Simulation summary

Compound, Space group, Theory, Volume per atom [Å³ per atom], experimental value
Cu2Sb, P4/nmm, r²SCANh, 16.1, volume 16.28 Å³/atom (diffraction)
beta-PbO2, P42/mnm, revTPSS, 14.4, volume 13.88 Å³/atom (diffraction)
FeB-type ThSi, -, "MACE-MPA-0 (a learned potential that was trained on PBE), at its own relaxed structure and not DFT's", 23.9, volume 24.08 Å³/atom (diffraction)
NaCl-type YbS, -, PBEsol, 20.4, volume 22.87 Å³/atom (diffraction)
rhombohedral SbI3, -, rev-vdW-DF2, 41.1, volume 42.20 Å³/atom (diffraction)
La4Cu6MnS10, P-1, r²SCAN+rVV10, 19.1, volume 19.36 Å³/atom (diffraction)
α-FeP4, P21/c, PBEsol, 14.1, FeP4 (C2221): volume 14.13 Å³/atom (diffraction)
β-Ag2Te, P21/c, B3LYP, 30.5, volume 22.61 Å³/atom (diffraction)
La5Ge3, P63/mcm, BEEF-vdW, 30.8, -
cotunnite-type SrH2, Pnma, BEEF-vdW, 15.4, "volume 14.93 Å³/atom (293 K, diffraction)"
α-Mg3Bi2, P-3m1, revPBE, 29.3, -
perovskite RbMnF3, Pm-3m, r²SCAN0, 15.0, -